[r2SCAN+rVV10] Ge8SSe6Te (space group Pm): unit cell dimension a = 9.042 Å, unit cell dimension b = 3.833 Å, lattice parameter c = 11.04 Å
[r2SCAN meta-GGA] SnSi2Ge3 (space group Cc), Bi substituting for Sn, 1 in 6: unit cell dimension a = 7.032 Å, unit cell dimension b = 12.26 Å, lattice parameter c = 6.998 Å, average distance from the impurity site to the 4 nearest atoms = 2.747 Å, atomic volume change ΔΩ/Ω_0 = 1.102 %
[r2SCAN meta-GGA] θ-MnN (space group I4/mmm, tetragonal), manganese-site zinc, 1 of 16 replaced: unit cell dimension a = 2.976 Å, lattice parameter c = 4.165 Å, average distance from the impurity site to the 6 nearest atoms = 2.167 Å, atomic volume change ΔΩ/Ω_0 = 0.260 %
[r2SCAN meta-GGA] Ca2GaGeAs (space group P21/m), Sb substituting for Ge, 1 in 6: unit cell dimension a = 7.346 Å, unit cell dimension b = 4.170 Å, lattice parameter c = 9.008 Å, average distance from the impurity site to the 2 nearest atoms = 2.691 Å, atomic volume change ΔΩ/Ω_0 = 1.139 %
[r2SCAN meta-GGA] MgZn₄Te₅ (space group I4̄m2, tetragonal), tellurium-site antimony (site 1 of 3), 1 of 25 replaced: unit cell dimension a = 4.357 Å, lattice parameter c = 31.11 Å, average distance from the impurity site to the 4 nearest atoms = 2.582 Å, atomic volume change ΔΩ/Ω_0 = -0.105 %
[DFT (PBEsol)] Hg3ZrS2Cl6 (space group P21/c), Au substituting for Hg (site 1 of 2), 1 in 6: unit cell dimension a = 6.592 Å, unit cell dimension b = 7.273 Å, lattice parameter c = 13.03 Å, average distance from the impurity site to the 2 nearest atoms = 2.359 Å, atomic volume change ΔΩ/Ω_0 = -4.222 %
[r2SCAN meta-GGA] Na₂NiGaF₇ (space group Imma, orthorhombic) (remark: not the ground state): unit cell dimension a = 7.117 Å, unit cell dimension b = 10.18 Å, lattice parameter c = 7.406 Å; vs experiment: a = 7.181, b = 10.243, c = 7.426 Å (powder, on the paper's own axes)
[r2SCAN meta-GGA] CaO (space group P6₃/mmc, hexagonal): unit cell dimension a = 3.981 Å, lattice parameter c = 4.770 Å
[r2SCAN meta-GGA] TiNbAlC (space group P3̄m1, trigonal): unit cell dimension a = 3.078 Å, lattice parameter c = 13.86 Å
[r2SCAN meta-GGA] Mg₃CdZn₂S₆ (space group R3m, rhombohedral): unit cell dimension a = 3.961 Å, lattice parameter c = 58.44 Å
[r2SCAN meta-GGA] L21 MnCo₂Si, silicon-site niobium, 1 of 8 replaced: unit cell dimension a = 5.637 Å, average distance from the impurity site to the 8 nearest atoms = 2.484 Å, atomic volume change ΔΩ/Ω_0 = 2.851 %
[r2SCAN meta-GGA] TiPtPd (space group Pnma, orthorhombic): unit cell dimension a = 5.013 Å, unit cell dimension b = 4.424 Å, lattice parameter c = 8.221 Å